When rock-salt LaS (Fm-3m) is calculated with vdW-DF3-opt1, the volume is 25 Å^3/atom. In experiments on it, the volume is 25.08 Å³/atom (diffraction).

When AuCu3 (Pmm2) is calculated with PBEsol, the volume is 13 Å^3/atom. Measurements on AuCu3 (Pm-3m) find a volume of 13.08 Å³/atom (diffraction).